Simulation summary

the Fe-Ag compound FeAg (P4/mmm) was studied in MACE-MPA-0 (machine-learned potential), where its volume equals 15.1 Å³/atom.
Within DFT (PBE), the strontium magnesium molybdenum oxide Sr2MgMoO6 (I4/m) is found to have a volume of 12.9 Å³/atom. In experiments on Sr2MgMoO6 (P-1), the volume is 12.29 Å³/atom (diffraction).
GeSe2 (Fdd2) was studied in DFT (PBE), where its volume equals 33.8 Å³/atom.
Li4GeSiS6 (Cm) was studied in DFT (PBE), where its volume equals 20.5 Å³/atom.